Computed values

Q: What does DFT-PBEsol give for monoclinic ZrMo3N4 [No. 12] (remark: without LO-TO splitting)?
A: The highest optical phonon frequency at Γ is 650 cm^-1.

Q: What does DFT-PBE give for tetragonal NbRu [No. 123] (remark: without LO-TO splitting)?
A: The highest optical phonon frequency at Γ is 146 cm^-1.

Q: What does DFT (LDA) give for GeSi7 [P-43m] (remark: without LO-TO splitting)?
A: The highest optical phonon frequency at Γ is 503 cm^-1.

Q: What does SevenNet-l3i5 (machine-learned potential) give for hexagonal TiCu [No. 187] (remark: without LO-TO splitting)?
A: The highest optical phonon frequency at Γ is 178 cm^-1.

Task: estimate the PBE+D3 result for double perovskite Cs2CuBiCl6 [Fm-3m] (remark: without LO-TO splitting).
Answer: highest optical phonon frequency at Γ 251 cm^-1

Q: What does PET-OMat-S (machine-learned potential) give for orthorhombic TaMoGeSi3 [No. 38] (remark: without LO-TO splitting)?
A: The highest optical phonon frequency at Γ is 364 cm^-1.

In experiments on Ge (diamond cubic, Fd-3m), the highest zone-centre phonon is 300.5 cm⁻¹ (300 K, micro-Raman spectroscopy).
Task: estimate the DFT (LDA) result for BC8 Ge (remark: without LO-TO splitting).
Answer: highest optical phonon frequency at Γ 256 cm^-1

Q: What does DFT-PBEsol give for cubic ordered SrTe0.75Se0.25 [No. 221] (remark: without LO-TO splitting)?
A: The highest optical phonon frequency at Γ is 141 cm^-1.

Task: estimate the PET-MAD-S 1.6 (machine-learned potential) result for hexagonal W3AgS3 [No. 176] (remark: without LO-TO splitting).
Answer: highest optical phonon frequency at Γ 349 cm^-1

Task: estimate the DFT-PBEsol result for monoclinic ordered Sc0.5In0.5N [No. 12] (-2.25% biaxial strain parallel to (001)) (remark: without LO-TO splitting).
Answer: highest optical phonon frequency at Γ 609 cm^-1

Task: estimate the PET-MAD-S 1.6 (machine-learned potential) result for monoclinic SnSi3CGe3 [No. 8] (remark: without LO-TO splitting).
Answer: highest optical phonon frequency at Γ 701 cm^-1

Task: estimate the DFT-PBEsol result for a two-dimensional structure of NbSe2 (under an in-plane biaxial strain of +2.4%) (remark: without LO-TO splitting).
Answer: highest optical phonon frequency at Γ 274 cm^-1

Q: What does PET-OMat-S (machine-learned potential) give for tetragonal LaC2 (remark: without LO-TO splitting)?
A: The highest optical phonon frequency at Γ is 1645 cm^-1.

Q: What does PET-OMat-S (machine-learned potential) give for rhombohedral ordered InAs0.2Sb0.8 [No. 160] (remark: without LO-TO splitting)?
A: The highest optical phonon frequency at Γ is 194 cm^-1.

Q: What does SevenNet-l3i5 (machine-learned potential) give for tetragonal RuCo2NiSi8 [No. 123] (remark: without LO-TO splitting)?
A: The highest optical phonon frequency at Γ is 401 cm^-1.

Experimentally, unstrained GaN (F-43m) has a highest zone-centre phonon of 552 cm⁻¹.
Q: What does DFT-PBE give for zinc-blende GaN (+0.75% biaxial strain parallel to (001)) (remark: without LO-TO splitting)?
A: The highest optical phonon frequency at Γ is 512 cm^-1.

Task: estimate the PET-OMat-S (machine-learned potential) result for PdCoSi2 [P21/m] (remark: without LO-TO splitting).
Answer: highest optical phonon frequency at Γ 399 cm^-1

In experiments on unstrained C (diamond, Fd-3m), the highest zone-centre phonon is 1332 cm⁻¹ (single crystal, Raman).
Q: What does rev-vdW-DF2 give for rhombohedral C [No. 166] (-1% biaxial strain parallel to (0001)) (remark: without LO-TO splitting)?
A: The highest optical phonon frequency at Γ is 1637 cm^-1.

Q: What does DFT-r2SCAN give for orthorhombic TaMo [No. 65] (remark: without LO-TO splitting)?
A: The highest optical phonon frequency at Γ is 217 cm^-1.

Task: estimate the MACE-MPA-0 (machine-learned potential) result for tetragonal Mn2CoNi2 [No. 107] (remark: without LO-TO splitting).
Answer: highest optical phonon frequency at Γ 254 cm^-1

Task: estimate the DFT-PBEsol result for rhombohedral InGaZnO4 [No. 160] (remark: without LO-TO splitting).
Answer: highest optical phonon frequency at Γ 625 cm^-1

Task: estimate the DFT-PBE result for cubic YPdIn [No. 216] (remark: without LO-TO splitting).
Answer: highest optical phonon frequency at Γ 148 cm^-1

Task: estimate the PET-OMat-S (machine-learned potential) result for Ag2CeAs2 [P-3m1] (remark: without LO-TO splitting).
Answer: highest optical phonon frequency at Γ 171 cm^-1

Q: What does MACE-MPA-0 (machine-learned potential) give for monoclinic AgPSe2 [No. 12] (remark: doubtful: it relaxed to a cell whose proportions differ from the given one's by over 8%; without LO-TO splitting)?
A: The highest optical phonon frequency at Γ is 288 cm^-1.

Q: What does PET-OMat-S (machine-learned potential) give for trigonal LiAgB2Si2 [No. 164] (remark: without LO-TO splitting)?
A: The highest optical phonon frequency at Γ is 775 cm^-1.

Task: estimate the PET-OMAD-S (machine-learned potential) result for tetragonal TiAlC2 [No. 123] (remark: without LO-TO splitting).
Answer: highest optical phonon frequency at Γ 657 cm^-1

Q: What does DFT-PBEsol give for trigonal Sc2AlN3 [No. 164] (+1% [1-100] uniaxial strain) (remark: without LO-TO splitting)?
A: The highest optical phonon frequency at Γ is 694 cm^-1.

Task: estimate the DFT-r2SCAN result for monoclinic ordered Ge0.5Si0.5O2 [No. 3] (-1% [001] uniaxial strain) (remark: without LO-TO splitting).
Answer: highest optical phonon frequency at Γ 1119 cm^-1

Q: What does SCAN give for BaAlSiH [P3m1] (remark: without LO-TO splitting)?
A: The highest optical phonon frequency at Γ is 1294 cm^-1.

Q: What does DFT-PBE give for orthorhombic Na2CrO4 [Cmcm] (remark: doubtful; without LO-TO splitting)?
A: The highest optical phonon frequency at Γ is 939 cm^-1.

Task: estimate the DFT-PBEsol result for half-Heusler LiZnAs (remark: without LO-TO splitting).
Answer: highest optical phonon frequency at Γ 330 cm^-1

Task: estimate the GFN1-xTB (tight binding) result for trigonal SnC9Si6 [No. 156] (remark: without LO-TO splitting).
Answer: highest optical phonon frequency at Γ 1195 cm^-1